{"compound": "SnGe₃Te₄", "space_group": "C2/m", "method": "DFT (LDA)", "bulk modulus [GPa]": 54, "lab value": "SnGe3Te4 (alloy, R3m): bulk modulus = 34 GPa (resonant ultrasound spectroscopy at room temperature)"}
{"compound": "Pd", "space_group": "Fm-3m", "method": "GFN1-xTB (tight binding)", "bulk modulus [GPa]": 149, "lab value": "bulk modulus = 180.8 GPa (fcc)"}
{"compound": "SrHfSe₃", "space_group": "Pm3̄m", "method": "DFT-PBE", "bulk modulus [GPa]": 64}
{"compound": "Ca₂ZnO₃", "space_group": "P6̄m2", "method": "SevenNet-0 (machine-learned potential)", "bulk modulus [GPa]": 90}
{"compound": "GaAl₄P₅", "space_group": "Imm2", "method": "PET-MAD-S 1.6+D3(BJ) (machine-learned potential)", "bulk modulus [GPa]": 82}
{"compound": "beta-HgS", "space_group": "F4̄3m", "method": "r2SCAN+rVV10", "bulk modulus [GPa]": 62, "lab value": "HgS (P3221): bulk modulus = 19.4 GPa (powder, high-pressure X-ray diffraction to 20 GPa)"}
{"compound": "La₂VAlO₆", "space_group": "P4/mmm", "method": "PET-OMat-S (machine-learned potential)", "bulk modulus [GPa]": 174}
{"compound": "AuIn2", "space_group": "P-3m1", "method": "PET-OMat-S (machine-learned potential)", "remark": "doubtful: it relaxed to a cell whose proportions differ from the given one's by over 8%", "bulk modulus [GPa]": 39}
{"compound": "NbTaC₂", "space_group": "P4/mmm", "method": "DFT-PBE", "bulk modulus [GPa]": 314}
{"compound": "SnPbSi₆", "space_group": "R3m", "method": "GFN1-xTB (tight binding)", "bulk modulus [GPa]": 46}
{"compound": "CdMgSn₂O₆", "space_group": "R3", "method": "DFT-PBE", "bulk modulus [GPa]": 131}
{"compound": "TaNbS₈", "space_group": "P422", "method": "DFT-PBE", "bulk modulus [GPa]": 70}
{"compound": "Zn₂SSe", "space_group": "P4̄m2", "method": "DFT-PBEsol", "bulk modulus [GPa]": 72}
{"compound": "Co₂NiCu₂", "space_group": "Imm2", "method": "EAM (force field)", "bulk modulus [GPa]": 158}
{"compound": "inverse perovskite LiBaH₃", "method": "PBE+D3", "bulk modulus [GPa]": 39}
{"compound": "ZrCu₂Hg", "space_group": "Fm3̄m", "method": "DFT-PBE", "bulk modulus [GPa]": 122}
{"compound": "V₄CN₃", "space_group": "Pm3̄m", "system": "at 7.5 GPa", "method": "GFN1-xTB (tight binding)", "bulk modulus [GPa]": 207}
{"compound": "rock-salt GaAs", "method": "GFN1-xTB (tight binding)", "bulk modulus [GPa]": 68, "lab value": "GaAs (F-43m): bulk modulus = 75.3 GPa (293 K)"}
{"compound": "MnCoPtNi", "space_group": "Pmm2", "method": "PET-OMat-S (machine-learned potential)", "bulk modulus [GPa]": 128}
{"compound": "Co₂NiCu", "space_group": "P6̄m2", "method": "EAM (force field)", "bulk modulus [GPa]": 158}
{"compound": "KTaO₃", "space_group": "Pm3̄m", "method": "DFT-PBEsol", "bulk modulus [GPa]": 204, "lab value": "bulk modulus = 235 GPa (cubic perovskite, adiabatic)"}
{"compound": "half-Heusler MgAuSn", "method": "DFT-PBE", "bulk modulus [GPa]": 68}
{"compound": "CdHgS₂", "space_group": "P3m1", "method": "PET-OMat-S (machine-learned potential)", "bulk modulus [GPa]": 51}
{"compound": "HfMoCo₂Si₂", "space_group": "Pmc2₁", "method": "SevenNet-0 (machine-learned potential)", "bulk modulus [GPa]": 223}
{"compound": "VAl₃O₆", "space_group": "R3", "method": "PET-OMat-S+D3(BJ) (machine-learned potential)", "bulk modulus [GPa]": 227}
{"compound": "Hg4S2SeTe", "space_group": "P3m1", "method": "DFT-PBE", "bulk modulus [GPa]": 42}
{"compound": "AlInGa₂O₆", "space_group": "R3", "method": "MACE-MPA-0 (machine-learned potential)", "bulk modulus [GPa]": 186}
{"compound": "SnCdSeTe", "space_group": "P4/mmm", "method": "PET-MAD-S 1.6 (machine-learned potential)", "bulk modulus [GPa]": 51}
{"compound": "rock-salt YP", "method": "MACE-MPA-0 (machine-learned potential)", "bulk modulus [GPa]": 93}
{"compound": "NaLuZr₂O₆", "space_group": "Fm3̄m", "method": "MACE-MPA-0 (machine-learned potential)", "bulk modulus [GPa]": 167}
{"compound": "MgSiO3", "space_group": "R3c", "method": "DFT-PBEsol", "bulk modulus [GPa]": 231, "lab value": "MgSiO3 (perovskite, Pnma): bulk modulus = 254 GPa (K' fixed at 4, high-pressure X-ray diffraction)"}
{"compound": "Ba₂SrTi₃O₉", "space_group": "Amm2", "method": "rigid-ion Morse (force field)", "remark": "doubtful", "bulk modulus [GPa]": 164}